Simulation summary

Calculations on a (0001)-oriented surface of FeCu$_{2}$Al$_{4}$ (R-3m, no. 166) (d$_{slab}$ = 6.6 Å) with WC yield an electron work function of 4.42 eV.
With vdW-DF3-opt1, we obtain for a (11-20)-oriented surface of Ti$_{4}$InGeN$_{2}$ (P-6m2, no. 187) (d$_{slab}$ = 4.5 Å) an electron work function of 3.71 eV.
With mBEEF, we obtain for Ge on the Al site in a sheet of MgAl$_{2}$Se$_{4}$ (1 out of 8) (remark: doubtful) an electron work function of 4.74 eV.
With LDA, we obtain for a (010)-oriented surface of CrMoAs$_{2}$ (Pmc2$_{1}$, no. 26) (d$_{slab}$ = 18.7 Å) an electron work function of 3.81 eV.
Calculations on a (110) film of IrRhZnSn (about 9 Å thick, with Co for the outermost Ir) with PBEsol yield an electron work function of 4.79 eV.
Calculations on the (101) surface of Sc3Mo4 (I4/mmm) (9.4 Å film) with optB88-vdW yield an electron work function of 3.08 eV.
Calculations on a (0001) slab of Cu$_{2}$Sn$_{3}$ (approx. thickness 13 Å, Al instead of the outermost Sn) with HSE06 yield an electron work function of 4.15 eV.
With PBEsol, we obtain for a (100)-oriented surface of Ge$_{2}$C (I-4m2, no. 119) (d$_{slab}$ = 7.0 Å) (remark: doubtful) an electron work function of 4.61 eV.
Calculations on a (110)-oriented surface of SrMg$_{4}$ (I4/m, no. 87) (d$_{slab}$ = 5.1 Å) with HISS yield an electron work function of 3.60 eV.
With PBEsol, we obtain for a (10-11) slab of V$_{7}$Co$_{6}$ (thickness ≈ 8 Å) (remark: doubtful: the cells may be in different spin or electronic states, so their differences needn't come from the stated change) an electron work function of 4.50 eV.
Calculations on a (110)-oriented surface of Fe$_{5}$Ir (P4/mmm, no. 123) (d$_{slab}$ = 7.9 Å) with optB88-vdW yield an electron work function of 4.73 eV.
With HSE06, we obtain for a (001)-oriented surface of LaPtAl (Pnma, no. 62) (d$_{slab}$ = 7.8 Å) an electron work function of 2.66 eV.
Calculations on a (001)-oriented surface of V$_{11}$Pt (Immm, no. 71) (d$_{slab}$ = 6.2 Å) with HSE06 yield an electron work function of 4.85 eV.
Calculations on the (100) surface of Rb2CuAuCl6 (I4/mmm) (3.5 Å film) with LDA yield an electron work function of 5.22 eV.
Calculations on a (111) slab of YbPb$_{3}$ (thickness ≈ 8 Å) with HISS yield an electron work function of 3.72 eV.
With r²SCAN, we obtain for a (110)-oriented surface of Hf$_{2}$Zr$_{3}$C$_{2}$N$_{3}$ (I4/mmm, no. 139) (d$_{slab}$ = 4.6 Å) an electron work function of 2.44 eV.
Calculations on a (001)-oriented surface of Pd$_{8}$AuSn$_{2}$ (Immm, no. 71) (d$_{slab}$ = 17.9 Å) with SG4 yield an electron work function of 4.72 eV.
With PBEsol, we obtain for the (0001) surface of PtNi2Sn4 (R-3m) (8.9 Å film) an electron work function of 3.89 eV.
Calculations on a (100)-oriented surface of perovskite SrIrO$_{3}$ (d$_{slab}$ = 11.2 Å) with r2SCAN+SOC (remark: doubtful: the cells may differ in a second way, such as a distortion that only some of them made, so their differences needn't come from the stated change) yield an electron work function of 5.18 eV. In the lab, SrIrO3 (orthorhombic perovskite, Pnma) shows a work function of 5.3 eV (film, XPS secondary electron cut-off).
Calculations on the (010) surface of Y3Au4Ga2 (C2/m) (4.5 Å film) with PBEsol yield an electron work function of 4.05 eV.
With mTASK, we obtain for an atomically thin sheet of molybdenum ditelluride (MoTe$_{2}$) (P2$_{1}$/m, no. 11) (2L) an electron work function of 4.32 eV. In experiments on MoTe2 (1T' (monoclinic), P21/m), the work function is 4.5 eV (film, UPS).
With HSE06, we obtain for a (001)-oriented surface of NbCoSi (P4/nmm, no. 129) (d$_{slab}$ = 12.3 Å) an electron work function of 3.37 eV.
With vdW-DF3-opt2, we obtain for the (100) surface of D022 MoNi3 (I4/mmm) (7.1 Å film) an electron work function of 5.07 eV.
With vdW-DF3-opt1, we obtain for a (101)-oriented surface of KRh$_{2}$P$_{2}$ (I4/mmm, no. 139) (d$_{slab}$ = 11.1 Å) an electron work function of 4.53 eV.